Computed values

NbPt3 (P21/m) | revTPSS | energy of formation: -0.68 eV/atom
Cs2AgSbCl6 double perovskite (Fm-3m) | PBE | energy of formation: -1.34 eV/atom
CeRhIn5 (P4/mmm) | r2SCAN+D4 | energy of formation: -0.56 eV/atom
pyrite-type osmium ditelluride | BLYP | energy of formation: 0.06 eV/atom
Tl2Hg3Te4 (C2/c) | revPBE+D3 | energy of formation: -0.15 eV/atom
K4Nb2S11 (Pca2_1) | RPBE | energy of formation: -0.89 eV/atom
gadolinium monosilicide (Pnma) | r²SCAN | energy of formation: -0.84 eV/atom
MnP-type nickel monosilicide | revTPSS | energy of formation: -0.58 eV/atom; vs lab value: formation enthalpy = -21.41 kcal/mol (298 K)
α-K2Hg3Sn2S8 | r2SCAN+D3 | energy of formation: -0.67 eV/atom
Ba2GdInTe5 (Cmc2_1) | optB88-vdW | energy of formation: -1.39 eV/atom
ferroelectric lithium metaniobate | r2SCAN+rVV10 | energy of formation: -2.83 eV/atom; vs lab value: formation enthalpy = -1338 kJ/mol
2H-SnS2 (P-3m1) | r2SCAN+rVV10, corrected for spin-orbit coupling | energy of formation: -0.52 eV/atom; vs lab value: formation enthalpy = -153 kJ/mol
permingeatite (Cu3SbSe4) | HSE06, corrected for spin-orbit coupling | energy of formation: -0.28 eV/atom; vs lab value: formation enthalpy = -178 kJ/mol (at 298 K, by electromotive force measurements)
Bi12TiO20 (I23) | B3LYP | energy of formation: -1.39 eV/atom
aluminium tribromide (P2_1/c) | r2SCAN+rVV10 | energy of formation: -1.22 eV/atom; vs lab value: formation enthalpy = -527.2 kJ/mol (298.15 K, evaluated thermochemical table)
Ga2SnGeS6 (Fdd2) | vdW-DF3-opt2 | energy of formation: -0.53 eV/atom
barium copper sulfide fluoride (P4/nmm) | HSE06 | energy of formation: -2.24 eV/atom
Ni2P (P-62m) | AM05 | energy of formation: -0.58 eV/atom; vs lab value: formation enthalpy = -44.17 kcal/mol (298 K)
1T-palladium ditelluride | PBE | energy of formation: -0.33 eV/atom; vs lab value: formation enthalpy = -75.75 kJ/mol, or -0.2617 eV/atom (298.15 K, solution calorimetry)
B11 ZrAg (P4/nmm) | PBEsol | energy of formation: -0.16 eV/atom
B2 RhGa | B3LYP | energy of formation: -0.78 eV/atom; vs lab value: formation enthalpy = -146.4 kJ/mol, or -0.7587 eV/atom (powder, high-temperature direct synthesis calorimetry)
ferrous aluminate spinel | vdW-DF-cx | energy of formation: -2.52 eV/atom; vs lab value: formation enthalpy = -1966.5 kJ/mol
CuSe3Br (Pmna) | r2SCAN+D4 | energy of formation: -0.18 eV/atom
galenobismutite (PbBi2S4) | optB86b-vdW | energy of formation: -0.48 eV/atom
BaCu2GeS4 (P3_121) | PBEsol | energy of formation: -0.86 eV/atom
dicalcium cuprate (Immm) | LAK | energy of formation: -2.45 eV/atom
Tl3AsS4 (Pnma) | LAK | energy of formation: -0.48 eV/atom
NaAsS2 (P21/c) | rVV10 | energy of formation: -0.66 eV/atom
C14 HfMn2 (P63/mmc) | r²SCAN | energy of formation: -0.19 eV/atom; vs lab value: formation enthalpy = -61 kJ/mol (give or take 0.021, by direct synthesis calorimetry)
Zn2Mo3O8 (P6_3mc) | BEEF-vdW | energy of formation: -1.78 eV/atom
dineodymium tritelluride (Pnma) | optB88-vdW | energy of formation: -1.52 eV/atom; vs lab value: Nd2Te3 (phase not stated): formation enthalpy = -190 kcal/mol (298 K)
Ga4SnS7 (Pc) | PBE | energy of formation: -0.65 eV/atom